DFT-LDA gives Ti2Sn3S6Se4 [No. 12] a calculated bandgap energy of 0.00 eV.
DFT (r2SCAN) predicts that Au3InBiSb [No. 38] has a formation enthalpy of -0.11 eV/atom.
hybrid DFT (HSE06) gives Si substituting for Ru in Ru2Al3 [I4/mmm] (1 in 10) an electronic density of states near the Fermi level (within about 0.4 eV) of 0.241 states/eV per atom.
MACE-MPA-0 (machine-learned potential) predicts that Ti4CrWGa4 [No. 83] has a Hill-averaged shear modulus GH of 76.32 GPa, a VRH Young's modulus of 193.2 GPa, a maximum phonon frequency at Γ (simulation cell) of 276.3 cm^-1, an E_mix (ref. Ti2CrGa2 and Ti2WGa2, both P4/mbm) of -31.90 meV per atom, a Poisson's ratio νH in the Hill approximation of 0.266 and a longitudinal sound velocity vl (polycrystalline) of 5.685 km s⁻¹.
SevenNet-l3i5 (machine-learned potential) gives Nb2VO6 [No. 12] a Debye characteristic temperature from elastic data of 451.2 K.
hybrid DFT (HSE06) gives Sc4ZrRh5 [P4/mmm] (remark: doubtful: it includes the strain energy of another functional's geometry) a formation enthalpy of -1.20 eV/atom.
PBEsol+DMFT predicts that alpha-chromium has a largest lasting magnetic moment of any d shell in the paramagnetic regime of 0.058 μB and a largest instantaneous d-electron local moment of 1.924 μB.
v2-sregTM gives a lead substitutional on gallium (site 1 of 3) in Sr2PtPd3Ga4 [No. 115] (site fraction 1/16) an electronic density of states near the Fermi level (within about 0.4 eV) of 0.507 states/eV per atom.
LDA+U+SOC predicts that Mn2NiO8 [No. 147] has an electron effective mass of 1.75 m0.
hybrid DFT (HSE06) predicts that a selenium substitutional on chlorine in Fr2SiCl6 [No. 225] (site fraction 1/24) has a total spin moment ms of the cell of 1 μB and a highest spin moment of any atom of 0.534 μB.
DFT (PBEsol) predicts that a calcium substitutional on strontium in SrZnSb2 [No. 129] (site fraction 1/8) has an energy of substitution of 0.23 eV.
SevenNet-0 (machine-learned potential) predicts that a neutral tin antisite on the copper site in Ni6AuCu2Sn3 [No. 139] (24-atom cell, μi = μi(pure element)) (remark: doubtful: it relaxed to a cell whose proportions differ from the given one's by over 8%) has an E_f of 0.76 eV.
DFT (r2SCAN) gives a bismuth substitutional on lead (site 4 of 7) in Pb7S3SeTe3 [No. 8] (site fraction 1/21) a calculated maximum bandgap in the neighbourhood of the Fermi energy of 0.418 eV and a calculated energy gap between occupied and unoccupied states of 0.000 eV.
SCAN predicts that the (001) surface of Al2GeO5 [No. 63] (4.7 Å slab) has an IP of 5.93 eV.
DSH gives a copper substitutional on cadmium in Ag2CdSiS4 [No. 31] (site fraction 1/4) a calculated maximum bandgap in the neighbourhood of the Fermi energy of 2.386 eV and a calculated energy gap between occupied and unoccupied states of 0.000 eV. Experimentally, undoped Ag2CdSiS4 (Pmn21) has a band gap of 2.56 eV (powder, diffuse reflectance).
DFT-LDA gives neptunium trihydride [No. 164] an electronic density of states near the Fermi level (within about 0.4 eV) of 1.278 states/eV per atom and a highest spin moment of any atom of 2.724 μB.